Calculated properties

## AlN, doped with 10^19 cm⁻³ Mg, grown at 1400 °C with anion share 1
VASP (PBEsol) results
acceptor binding energy: 0.253 eV

## +1% strained surface of Cl–Si–NH–Si–CH3 dimers
Quantum ESPRESSO (PBE, equivalent core) results
Si 2p binding energy shift of the left atom: 1.25 eV

## GaN grown in a hydrogen ambient (10^−1 bar, 1150 °C, anion share 1) with Mg at a doping level of 10^16.5 cm⁻³ and given a post-growth anneal at 800 °C
Our DFT code (r²SCAN) results
remark: hydrogen from H2 or its compound with the anion, whichever gives it the lower chemical potential
Fermi energy at 300 K: 0.230 eV

## mixed F/SiH3-terminated Si(111) (F:SiH3 = 2:1)
VASP (PBE) results
grafting energy E_graft: -0.600 eV per site
ionisation potential Ip: 5.43 eV
electron affinity (EA): 4.86 eV

## 0.85 µm of In2AsP, doped to 1e15 cm⁻³
VASP (mBJ) results
V_(BR): 33.2 V
log10 of the tunneling current at the breakdown voltage: -5.86 A/cm²
impact ionisation threshold for electrons: 3.02 eV
electron drift velocity at breakdown: 0.459 10⁷ cm/s
electric field F at αh = 10⁴ cm⁻¹: 0.359 MV/cm

## La3RuIn (Pm-3m)
DFT (r2SCAN) results
formation energy from the elements: -0.4 eV/atom

## NiRh2Sb3Te3 (P21/c)
DFT (r2SCAN) results
total magnetic moment per atom: 0.0 μB per atom

## cubic Ag1 Na1 (Fd-3m)
r²SCAN+rVV10 results
mass per unit volume: 5.36 g/cm3
cohesion energy: 2.11 eV/atom
total DOS at the Fermi energy: 0.272 per eV per atom

## monazite-type thorium silicate
r²SCAN+rVV10 results
calculated VBM–CBM gap: 5.4 eV

## orthorhombic Au1 Na1 Sn1 (Pnma), (011) slab
DFT (r2SCAN) results
work function: 3.1 eV

## monoclinic Ba1 Be1 S2 (P21/c), (010) slab
r²SCAN+rVV10 results
IP: 5.3 eV

## D03 LaMg3
r²SCAN+rVV10 results
mass per unit volume: 3.36 g/cm3
energy relative to competing phases: -25 meV per atom
cohesion energy: 2.57 eV/atom
total DOS at the Fermi energy: 0.47 per eV per atom

## tetragonal yttrium nickel borocarbide (I4/mmm), (213) slab, non-spin-polarized
DFT (r2SCAN) results
surface formation energy: 2.0 J m-2

## TiRe (B2) with Re richness of 0.2
DFT (PBE) results
mean work function ⟨φ⟩: 3.38 eV
average surface stress: 0.0490 N/m

## ⅔ F + ⅓ H on diamond (111) at −1.2% strain
Our DFT code (LDA) results
grafting energy E_graft: 0.632 eV per site
ionisation potential Ip: 6.67 eV
electron affinity (EA): 2.52 eV

## monoclinic F6 K3 La1 (P21/c), element: F, temperature: 800, vacancies: 0
PET-MAD, by classical dynamics results
Arrhenius activation energy of F diffusivity in the defect-free lattice from MD with a universal interatomic potential: 0.42 eV

## orthorhombic Dy1 Mg1 Si1 (Pnma), (102) slab
DFT (r2SCAN) results
surface formation energy: 1.2 J m-2

## 1.55 µm of Al3GaSb4, doped to 1e15 cm⁻³
PBE phonon scattering with HSE06-matched bands in an energy-diffusion equation results
electron drift velocity at breakdown: 0.467 10⁷ cm/s

## rhombohedral H5 Li4 Na1 (R-3m)
DFT (r2SCAN) results
mass per unit volume: 1.01 g/cm3
energy relative to competing phases: 31 meV per atom
cohesion energy: 2.31 eV/atom

## half-Heusler ZrRuSb
r²SCAN+rVV10 results
mean atomic volume: 21 Å3/atom

## monoclinic Ir1 Ni2 Zn2 (C2/m)
DFT (r2SCAN) results
formation energy from the elements: -0.1 eV/atom

## MgO: MgO with 2 B and 1 H added, and 3 Mg removed, in charge state −2, structure 7f6306
Our DFT code (PBEsol) results
E_rel (start = 0): -3.59 eV

## orthorhombic Pb3 Pd1 (Cmce), (100) slab
r²SCAN+rVV10 results
surface formation energy: 0.5 J m-2

## TaVO5 (C2/c)
hybrid DFT (HSE06) results
calculated VBM–CBM gap: 3.7 eV

## Sr4PtAl6O12 (I-43m)
DFT (r2SCAN) results
formation energy from the elements: -3.1 eV/atom

## monoclinic gadolinium metaborate (C2/c)
DFT (r2SCAN) results
mean atomic volume: 10 Å3/atom
experiment: volume 9.81 Å³/atom (diffraction)

## hexagonal Au1 Ba1 Si1 (P63/mmc)
DFT (r2SCAN) results
mass per unit volume: 7.38 g/cm3
energy relative to competing phases: 49 meV per atom
cohesion energy: 4.04 eV/atom
total DOS at the Fermi energy: 0.68 per eV per atom

## orthorhombic Gd1 K5 O4 (Pmmn), native oxygen interstitial (O_{i})
DFT (r2SCAN) results
binding energy of a single interstitial O atom: 0.62 eV
relaxation volume Ω_rel of an interstitial oxygen atom: 5.1 Å^3
O-induced change in net cell magnetic moment (one atom added): 0.00 Bohr magnetons

## orthorhombic Al1 Gd2 Ni2 (Immm)
DFT (r2SCAN) results
remark: the magnetic order is undecided
total magnetic moment per atom: 0.0 μB per atom

## Li5Pb2Cl13 (P-1)
G0W0 from r²SCAN results
calculated QP gap at the G0W0 level: 3.50 eV

## demicheleite-(Cl) (bismuth sulfochloride), (201) slab
r²SCAN+rVV10 results
surface formation energy: 0.3 J m-2

## rhombohedral Cu1 Li1 S4 Ta2 (R-3m)
BEEF-vdW results
formation energy from the elements: -1.0 eV/atom